First-principles data

Cs2SnBr2I4 (Imm2) was studied in PET-OMat-S (machine-learned potential), where its V/N equals 46.4 Å³/atom. Within r2SCAN, B20 PtGa is found to have a V/N of 14.9 Å³/atom. Within PBEsol, ilmenite LN is found to have a V/N of 11.1 Å³/atom. As measured, LiNbO3 (R-3) has a volume of 11.26 Å³/atom (diffraction). Within PET-MAD-S 1.6 (machine-learned potential), orthorhombic barium chloride is found to have a V/N of 29.6 Å³/atom. Experimentally, it has a volume of 29.24 Å³/atom (diffraction). Within PBE, Sc2O3 (P-3m1) is found to have a V/N of 11.2 Å³/atom. Experiment gives Sc2O3 (Ia-3) a volume of 11.92 Å³/atom (diffraction). In$_2$AlPAs$_2$ (Imm2) was studied in PBEsol, where its V/N equals 25.3 Å³/atom. Within PBE, ZrWN$_2$O$_2$ (Pc) is found to have a V/N of 11.3 Å³/atom. TlSe-type thallium monosulfide was studied in vdW-DF, where its V/N equals 30.2 Å³/atom. Experiment gives it a volume of 25.76 Å³/atom (diffraction). ZrSn$_3$Se$_2$S$_6$ (C2/m) was studied in LDA, where its V/N equals 22.2 Å³/atom. InGa$_3$As$_4$ (Cm) was studied in LDA, where its V/N equals 23.7 Å³/atom. Within PET-OMat-S (machine-learned potential), IrPdGe$_2$ (Pmc2$_1$) is found to have a V/N of 16.3 Å³/atom. Within MACE-MPA-0 (machine-learned potential), indium monosulfide (Pnnm) (remark: doubtful: it relaxed to a cell whose proportions differ from the given one's by over 8%) is found to have a V/N of 24.9 Å³/atom. Measurements on it find a volume of 23.29 Å³/atom (diffraction). Within r2SCAN, body-centered cubic potassium metal is found to have a V/N of 76.1 Å³/atom. As measured, it has a volume of 75.62 Å³/atom (diffraction). rubidium hexaiodoplatinate (Fm$\bar{3}$m) was studied in PBEsol, where its V/N equals 38.5 Å³/atom. Experimentally, it has a volume of 39.20 Å³/atom (diffraction). In2Ga2AlAs4P (Cm) was studied in PBEsol, where its V/N equals 24.2 Å³/atom. Within PET-OMAD-S (machine-learned potential), IrSbS (Pmn21) is found to have a V/N of 19.0 Å³/atom. In the lab, IrSbS (Pca21) shows a volume of 18.23 Å³/atom (diffraction).